Calculated properties

Task: estimate the HISS result for the (10-10) facet of Ga2Ir (#189) (12.3 Å thick layer).
Answer: density of states within about 0.2 eV of the Fermi level 0.307 states/eV per atom

Task: estimate the BEEF-vdW result for AlIn5 (#69).
Answer: density of states within about 0.4 eV of the Fermi level 0.464 states/eV per atom

Task: estimate the HSE06 result for As4CaY2Zr (#10).
Answer: density of states within about 0.4 eV of the Fermi level 0.105 states/eV per atom

Task: estimate the PBEsol result for La2Al2Se (R-3m).
Answer: energy of formation -1.08 eV per atom

Q: What does PBEsol give for the (11-20) facet of SSeTlY (#186) (4.0 Å thick layer)?
A: The calculated smallest direct gap is 2.452 eV.

Q: What does PBEsol give for Ru2Sn3Ti3 (#189)?
A: The energy of formation is -0.44 eV per atom.

Q: What does HSE06 give for a substitutional tantalum impurity at the calcium site (TaCa) (site 2 of 2) in CaPd3Si2 (#44) (1 of 6 replaced)?
A: The density of states within about 0.4 eV of the Fermi level is 0.342 states/eV per atom.

Task: estimate the PBEsol result for the (100) facet of Co3Ni2Pt3 (#71) (5.4 Å thick layer).
Answer: work function 5.10 eV

Task: estimate the LAK result for HfMg3MnN6Ti (#5).
Answer: volume 10.2 Å³ per atom

Q: What does r2SCAN give for a neutral indium monovacancy (VIn) (site 1 of 3) in ordered Sc0.5In0.5N (#99) (48-atom cell, μi = μi(pure element)) (remark: doubtful: the cells may be in different spin or electronic states, so their differences needn't come from the stated change)?
A: The defect formation energy is 4.84 eV.

Task: estimate the PBEsol result for a neutral indium antisite on the gallium site (InGa) in ordered In0.5Ga0.5N (#160) (28-site supercell).
Answer: calculated gap between filled and empty levels 0.163 eV

Q: What does HISS give for Cu2PS4 (#121) (remark: doubtful: it relaxed to a cell whose proportions differ from the given one's by over 8%)?
A: The density of states within about 0.4 eV of the Fermi level is 0.482 states/eV per atom.

Task: estimate the PBEsol result for a substitutional vanadium impurity at the titanium site in Cr2O4Ti (#15) (1 of 4 replaced) (remark: doubtful: it relaxed to a cell whose proportions differ from the given one's by over 8%).
Answer: net spin moment of the cell 1 μB and largest spin moment on one atom 2.835 μB

Task: estimate the LDA result for the (100) surface of BaSr2Pd2 (Cmc21) (6.7 Å film) (remark: doubtful: it includes the strain energy of another functional's geometry).
Answer: surface energy 0.86 J/m²

Q: What does r2SCAN give for RhGa3 (P42/mnm)?
A: The energy of formation is -0.43 eV per atom.
When it is measured, the formation enthalpy is -179 kJ/mol (by direct synthesis calorimetry).

Q: What does GW (G₀W₀@r2SCAN) give for Ba3SrTa2O9 (P-3m1)?
A: The calculated widest gap near the Fermi level is 5.251 eV and the calculated gap between filled and empty levels is 5.251 eV.

Task: estimate the PET-OMat-S (machine-learned potential) result for AuIn3Sr2 (#8).
Answer: energy of formation -0.56 eV per atom

Q: What does r2SCAN+D3(BJ)-ATM give for In3Ga2AlAs6 (Pm)?
A: The calculated widest gap near the Fermi level is 0.389 eV and the calculated gap between filled and empty levels is 0.389 eV.

Q: What does r2SCAN give for the (110) facet of ordered Ba0.25Ca0.75Se (#123) (9.2 Å thick layer)?
A: The surface energy is 0.34 J/m².

Task: estimate the HISS result for the (11-20) facet of BaF6V2 (#162) (11.0 Å thick layer) (remark: not the ground state).
Answer: largest spin moment on one atom 2.465 μB

Q: What does rev-vdW-DF2 give for AlLaSi2 (#164) (remark: doubtful: it includes the strain energy of another functional's geometry)?
A: The energy of formation is -0.51 eV per atom.

Task: estimate the r2SCAN result for the (11-20) surface of BaSr2Mg2In2 (R-3m) (5.2 Å film).
Answer: calculated band gap 0.00 eV

Q: What does PBEsol give for a substitutional cadmium impurity at the scandium site (CdSc) in CMgScY2 (#123) (1 of 6 replaced)?
A: The density of states within about 0.4 eV of the Fermi level is 0.852 states/eV per atom.

Q: What does HSE06 give for a neutral In-on-Ga antisite (site 2 of 4) in In2Ga2P3As (Pm) (32-atom cell)?
A: The mean outward shift of the defect site's first shell of neighbours is 0.114 Å and the largest shift of a host atom is 0.127 Å.

Q: What does r2SCAN+D3(BJ)-ATM give for the (010) surface of HfVO4 (P2/c) (5.1 Å film)?
A: The net moment is 0.17 μB per atom.

Task: estimate the WC result for the (001) facet of Ga2Ni5Pt2 (#12) (11.0 Å thick layer).
Answer: work function 4.94 eV

Q: What does r2SCAN give for a neutral carbon monovacancy (v(C)) (site 3 of 3) in monoclinic C5V6 (#12) (33-site supercell)?
A: The density of states within about 0.4 eV of the Fermi level is 0.529 states/eV per atom.

Q: What does optPBE-vdW give for a (101)-oriented film of Al4AuPd (roughly 14 Å in thickness, a {111} face of the cubic parent, outermost aluminum substituted with tin)?
A: The work function is 4.41 eV.

Task: estimate the HSE06+D3 result for a sheet of Sr2TeBr2 (R-3m) (3 layers).
Answer: mean distance to the nearest neighbour 3.120 Å

Q: What does r2SCAN+D3(BJ) give for a sheet of Ta5Te2 (I4/mmm) (1 layer)?
A: The cleavage energy is 0.68 J/m².

Q: What does r2SCAN give for AsCu2SbSr (#129)?
A: The lattice constant a is 4.461 Å and the lattice constant c is 10.32 Å.

Task: estimate the HSE06 result for a substitutional copper impurity at the zinc site (CuZn) (next to 4 Al and 8 Zn) in AlZn3 (#123) (1 of 24 replaced) (remark: doubtful).
Answer: substitution energy -0.26 eV